First-principles data

With DFT-HSE06, we obtain for ordered CsAgSe0.5Te0.5 (P4mm) a calculated minimum direct band gap of 1.731 eV.
In experiments on Ga0.4Al0.6N (alloy, P63mc), the band gap is 5.0 eV (film, 10 K, band-edge photoluminescence peak). Calculations on ordered Ga0.4Al0.6N (I4/mmm) (at a pressure of 6 GPa) with DFT-HSE06 yield a calculated minimum direct band gap of 4.499 eV.
Calculations on GeHf3O8 (Pmmm) with evGW@r²SCAN yield a calculated minimum direct band gap of 4.079 eV.
Calculations on KCd2InSe4 (I-42m) (+3% biaxial strain in the (001) plane, other dimensions held) with DSH yield a calculated minimum direct band gap of 1.700 eV.
Calculations on AlInRaTe4 (I222) (+2.4% strain applied along the [100] axis) with HSEsol yield a calculated minimum direct band gap of 2.169 eV.
Calculations on ordered Cd0.5Zn0.5S (P-4m2) with MS2 yield a calculated minimum direct band gap of 1.754 eV.
Calculations on ordered Mg0.5Zn0.5S (R3m) with CAM-B3LYP (remark: doubtful: differences from other cells or methods may come from unequal k-meshes, smearings or other settings) yield a calculated minimum direct band gap of 6.543 eV.
Calculations on Mg6S5 (C2/m) with HISS yield a calculated minimum direct band gap of 2.122 eV.
Calculations on H4S2Sc4SeTe (C2/m) with WC yield a calculated minimum direct band gap of 0.939 eV.
Calculations on ordered In0.25Ga0.75As0.5Sb0.5 (Amm2) with DFT-HSE06 yield a calculated minimum direct band gap of 0.291 eV.
Calculations on Al4CN2O (I-42m) with HSE12s yield a calculated minimum direct band gap of 3.667 eV.
With HSE06+D3, we obtain for BaSSe (Cmcm) a calculated minimum direct band gap of 2.117 eV.
Calculations on Al2AsCuS2 (I-4m2) with GW (G0W0@r²SCAN) yield a calculated minimum direct band gap of 1.728 eV.
Calculations on AgOTe (P1) ((001) in-plane biaxial strain of -2%) with DFT-PBEsol yield a calculated minimum direct band gap of 1.086 eV.
Calculations on Cl2F4HfRb2 (C2/m) with DFT-r2SCAN yield a calculated minimum direct band gap of 6.379 eV.
As measured, unstrained LiO (P63/mmc) has an optical gap of 3.0 eV (powder, 295 K, UV/Vis diffuse reflectance). With DFT-r2SCAN, we obtain for hexagonal LiO (P63/mmc) (under +4.5% shear between [0001] and [11-20]) a calculated minimum direct band gap of 2.848 eV.